Calculated properties

AgNi₃Al₄ (space group P4/mmm) | rev-vdW-DF2 | volume: 12.9 Å^3/atom
BaO₆Br₂ (space group C2/c) | DFT-HSE06 | volume: 18.8 Å^3/atom; vs measured: volume 17.99 Å³/atom (diffraction)
Y2O (space group I41/amd) | DFT-PBEsol | volume: 19.4 Å^3/atom
SnTiSe₄ (space group P4̄2c) | DFT (LDA) | volume: 26.6 Å^3/atom
Cd4MnS4Se (space group I-4), spins ferromagnetic | DFT-r2SCAN | volume: 25.3 Å^3/atom
Sn3Ge2Si7 (space group P3m1), -1% biaxial strain in the (11-20) plane | r²SCAN+SOC | volume: 23.6 Å^3/atom
LaRu₂FeO₆ (space group R3), -1.2% equibiaxial strain in (0001) | DFT-PBEsol (remark: doubtful) | volume: 11.2 Å^3/atom
LaGe3 (space group P63/mmc) | r²SCAN-L | volume: 22.1 Å^3/atom